Calculated properties

Crystal & Symmetry & System & Theory & Remark & Result & observed \\
\hline
FeSi-type RuGe & - & - & PBEsol & - & volume per atom 14.1 Å3/atom & - \\
Na₂Sb₂Te₃Se & No. 6 & - & PBEsol & - & bulk modulus 33 GPa & - \\
fcc Ni & - & - & revTPSS & - & density of states within about 0.4 eV of the Fermi energy 1.359 states/eV per atom; spin polarization P close to the Fermi level -67.01 %; maximum site-projected spin moment 0.623 μB & ordered moment = 0.6 μB (for Ni, reduced to saturation at 0 K) \\
alpha-Ge₃N₄ & - & neutral Cu at an interstitial site, in the nitrogen-rich limit, using a cell of 28 atoms & revPBE & doubtful: it includes the strain energy of another functional's geometry & formation energy E_f 3.26 eV & - \\
MoSTe & P-3m1 & sheet, 5 layers & PET-OMat-S+D3(BJ) (machine-learned potential) & - & cleaving energy 0.57 J/m² & - \\
SbAs & No. 160 & neutral Sb monovacancy, in the arsenic-rich limit, using a cell of 32 atoms & MACE-MPA-0 (machine-learned potential) & - & formation energy E_f 1.09 eV & - \\
MoNbN₂ & No. 25 & - & PET-OMAD-S (machine-learned potential) & - & G_H 161.6 GPa; VRH Young's modulus 413.8 GPa; polycrystalline Poisson's ratio ν (Hill average) 0.281 & - \\
Zr₂Hg₂P₃Cl₃ & No. 12 & - & PET-OMAD-S (machine-learned potential) & doubtful: it includes the strain energy of another functional's geometry & ΔE_f -0.64 eV per atom & - \\
ZrSSe & No. 156 & two-dimensional crystal, 5L & PET-MAD-S 1.6+D3(BJ) (machine-learned potential) & - & cleaving energy 0.36 J/m² & - \\
AlGaInP₃ & No. 8 & neutral Ga monovacancy, supercell size: 36 atoms & PBE & - & mean outward NN displacement Δr around the defect -0.074 Å; max. displacement of host atoms 0.196 Å & - \\
SrCl2 & Pnnm & (010) surface, 13.3 Å film & HSE06@PBE & - & calculated electronic band gap 6.42 eV & bulk SrCl2 (Fm-3m): band gap = 7.5 eV (Cl K and L2) \\
SnSi₃O₈ & No. 12 & - & GW (G0W0@PBE) & - & calculated electronic band gap 5.72 eV & - \\
YLu₂LaO₆ & No. 6 & - & LDA & - & ΔE_f -3.95 eV per atom & - \\
NbW3C4 & Pm-3m & - & LDA & - & volume per atom 10.3 Å3/atom & - \\
SnCdGe₂O₇ & No. 5 & - & PBEsol & - & calculated electronic band gap 1.83 eV & - \\
Sc₂CN & No. 123 & - & LDA & - & density of states within about 0.4 eV of the Fermi energy 0.419 states/eV per atom; ΔH_mix relative to ScN (Fm3̄m) and ScC (Fm3̄m) 32.46 meV atom⁻¹ & - \\
MoWSi₄(100) slab & No. 12 & 7.8 Å thick layer & PET-OMAD-S (machine-learned potential) & - & surface energy γ 2.45 J/m² & - \\
CrSBr & Pmmn & sheet, 2 layers & rev-vdW-DF2 & - & maximum site-projected spin moment 2.887 μB & - \\
PbBaS₂ & No. 166 & - & PBEsol & - & m_e* 0.27 m0 & - \\
B₃N₂P & No. 156 & O dopant on a N site (site 1 of 2), 25% O substitution & PBEsol & - & density of states within about 0.4 eV of the Fermi energy 0.074 states/eV per atom & - \\
WSnS₃Se & No. 156 & P dopant on a Se site, 1/4 substitution & PBE+D3(BJ) & - & substitution energy E_sub 1.10 eV & - \\
GaBP₂ & No. 156 & - & PBE & - & transverse elastic wave velocity in the polycrystal 4.615 km/s; Debye temperature from elastic constants 601.2 K & - \\
gamma-Si₂GeN₄ & - & - & PBE & - & ρ_calc 4.879 g/cm³; mean NN distance 1.888 Å; cell parameter a 7.954 Å; mean separation ⟨d⟩ between silicon and its 4 closest neighbors 1.900 Å; mean separation ⟨d⟩ between germanium and its 4 closest neighbors 1.884 Å & - \\
Ti₃ZrO₈ & No. 6 & Ga dopant on a Ti site (site 1 of 3), 1/6 substitution & PBEsol & - & calculated largest spacing between adjacent energy levels near the Fermi level 2.645 eV; calculated E_LUMO − E_HOMO 0.000 eV & - \\
In2Al2P3As & Pmm2 & - & PBE & - & volume per atom 24.1 Å3/atom & - \\
BiSb₃Se₂TeS₃ & - & two-dimensional crystal & PBE & doubtful & CBM depth below vacuum 4.52 eV & - \\
VTaN₂ & No. 187 & - & PBE & doubtful & density of states within about 0.2 eV of the Fermi energy 0.086 states/eV per atom & - \\
Al₄NiPt₃ & No. 146 & neutral H at an interstitial site, supercell size: 32 atoms & r2SCAN & - & density of states within about 0.4 eV of the Fermi energy 0.129 states/eV per atom & - \\
beta-Ga2O3 & C2/m & (100) surface, 11.9 Å film & PBE & doubtful: it includes the strain energy of another functional's geometry & surface energy γ 0.43 J/m² & - \\
Ga6P3Sb2As & P1 & In substituting for Ga (site 1 of 3), 1 in 18 & r²SCAN+D4 & doubtful: it includes the strain energy of another functional's geometry & substitution energy E_sub 0.35 eV & - \\
ZnCu₂(100) slab & No. 139 & 5.3 Å thick layer & PBE & - & density of states within about 0.2 eV of the Fermi energy 0.322 states/eV per atom & - \\
1T-NiTe₂ & No. 164 & Pt dopant on a Ni site, 1/9 substitution & PBEsol & - & cell parameter a 3.878 Å; cell length c 5.108 Å; mean distance between the dopant and its 6 nearest neighbours 2.670 Å; volumetric strain based on volume per atom 1.284 % & - \\